formula; symmetry; experiment; functional; remark; longitudinal sound speed [km s⁻¹]; shear sound velocity [km s⁻¹]; θD [K]
spinel mercury chromium selenide; -; Debye temperature = 540 K (spinel, high temperature range); r2SCAN+D3; D3 may have made this false; 4.11; 2.01; 237
lanthanum oxysulfate; C2/c; Debye temperature = 360 K (powder, calorimetric, common value for Y, La, Eu compounds, ±50 K); PBE; -; 5.27; 2.61; 359
Co3Sn2S2; R-3m; -; MS2; -; 5.12; 2.95; 390
marcasite-type ruthenium diantimonide; Pnnm; Debye temperature = 359 K (single crystal, calorimetric, specific heat); BEEF-vdW; -; 4.88; 2.93; 339
thulium nickel borocarbide; I4/mmm; TmNi2B2C (phase not stated): Debye temperature = 320 K (1.5 to 400 K, calorimetric, specific heat); optB86b-vdW; -; 5.96; 3.02; 453
lanthanum nickel carbide; Amm2; Debye temperature = 445 K (orthorhombic Amm2, calorimetric, low-temperature specific heat); vdW-DF3-opt2; -; 6.10; 3.46; 476
hcp Hf; P63/mmc; longitudinal speed of sound = 3840 m/s (polycrystal), transverse speed of sound = 2000 m/s (hcp), Debye temperature = 252 K (low-temperature value); BEEF-vdW; -; 3.79; 2.10; 246
LaTi2Al20; Fd-3m; -; BLYP; -; 6.56; 3.96; 495
alpha-tungsten; -; longitudinal speed of sound = 5220 m/s (298 K, annealed), transverse speed of sound = 2887 m/s, or 2.887 km/s (293 K, annealed), Debye temperature = 310 K (3-layer polytype, calorimetric, fitted where Cm = half of 3R); RPBE; -; 5.13; 2.81; 367
B20 iron germanide; P2_13; Debye temperature = 390 K (cubic B20, single crystal, calorimetric, low-temperature specific heat); r2SCAN+rVV10; -; 5.30; 3.11; 440
zinc-blende boron phosphide; -; Debye temperature = 985 K; PBE+D3; -; 11.4; 7.45; 1076
CeTe3; Cmcm; -; PBEsol; -; 3.05; 1.75; 175
layered LiVO2; -; -; MS2; -; 7.50; 4.38; 693
zinc-blende GaP; F-43m; longitudinal speed of sound = 6.32 km/s (298 K), transverse speed of sound = 3.75 km/s, Debye temperature = 450 K (zincblende, 0 K); r2SCAN+D4; -; 6.35; 3.74; 452
KAl3(SO4)2(OH)6; R-3m; -; rev-vdW-DF2; -; 6.94; 4.34; 663
rock-salt potassium chloride; Fm-3m; longitudinal speed of sound = 3.92 km/s (298 K), transverse speed of sound = 2.182 km/s (rock salt, 298 K, Hill average from single-crystal elastic constants, ultrasonic pulse), Debye temperature = 230 K (approximate); revPBE+D3; -; 3.85; 2.17; 218